Computed values

AgCuO<sub>4</sub> [No. 38], under an applied pressure of 7.5 GPa | PBEsol | longest distance from Ag to its first shell of neighbours: 2.158 Å | change in volume: -7.402 %
Bi<sub>2</sub>Cr<sub>2</sub>O<sub>7</sub> [No. 227] | PBE+U | formation energy: -1.37 eV/atom
ZrGeO4 [Pmn21] | PBE | volume: 11.4 Å³/atom; vs experiment: ZrGeO4 (I41/a): volume = 10.41 Å³/atom (diffraction)
Mg2CdZn3O6 [Cm], -2.25% uniaxial strain along [001], other dimensions held | PBEsol (remark: doubtful) | static dielectric constant: 8.6
CdSc2S4 [I-4], on the lattice of CdAl2S4 | PBE | lowest optical phonon at the zone centre (negative if imaginary): 70.12 cm⁻¹ | mean electronic relative permittivity: 6.052 | long-wavelength refractive index (mean over directions): 2.460 | birefringence (extraordinary less ordinary index): -0.056
Co<sub>2</sub>PtNiSi<sub>4</sub> [No. 6], (010) in-plane biaxial strain of +2%, no out-of-plane cell relaxation | vdW-DF-C09 | density of states within about 0.2 eV of the Fermi level: 0.351 states/eV per atom | energy relative to the unstrained cell: 13.14 meV/atom | mean in-plane stress, positive in tension: 7.768 GPa
cadmium monoxide (CdO) [No. 225] | PET-MAD-S 1.6 (machine-learned potential) | longitudinal speed of sound in a polycrystal: 5.201 km/s | transverse speed of sound in a polycrystal: 2.592 km/s | elastic Debye temperature: 368.1 K; vs experiment: Debye temperature = 450 K
ZrMnCoAl [No. 216] | SevenNet-0 (machine-learned potential) (remark: without LO-TO splitting) | highest zone-center phonon frequency: 303 cm-1
MgCdSn2O6 [R3], +3% biaxial strain in the (0001) plane, other dimensions held | PBE | energy relative to the unstrained cell: 23.88 meV/atom | mean in-plane stress, positive in tension: 9.809 GPa
21R-carborundum, -0.75% [0001] uniaxial strain | non-SCC DFTB (tight binding) | energy relative to the unstrained cell: 0.927 meV/atom | uniaxial stress, positive in tension: -3.812 GPa
Ta2WCo9 [R3m], +1.5% uniaxial strain along [0001] | MS2 | density of states within about 0.4 eV of the Fermi level: 0.713 states/eV per atom
Ca<sub>2</sub>TiSnO<sub>6</sub> [No. 25] | rigid-ion Morse (force field) (remark: doubtful; without LO-TO splitting) | highest zone-center phonon frequency: 836 cm-1
PtPdGeSi [Pmc21] | SevenNet-0 (machine-learned potential) | shear modulus (Hill average): 13.34 GPa | Young's modulus (Hill average): 38.70 GPa
ordered ZnGa<sub>0.5</sub>In<sub>1.5</sub>O<sub>4</sub> [No. 8] | mBJ | mean electron effective mass: 0.31 m_e
Ge4SSe2Te [Pm], -0.5% biaxial strain in the (001) plane | rev-vdW-DF2 | volume: 23.9 Å³/atom
SnGe2SiO8 [C2/m], -3% biaxial strain in the (001) plane | PBE0@PBE | calculated smallest direct gap: 5.501 eV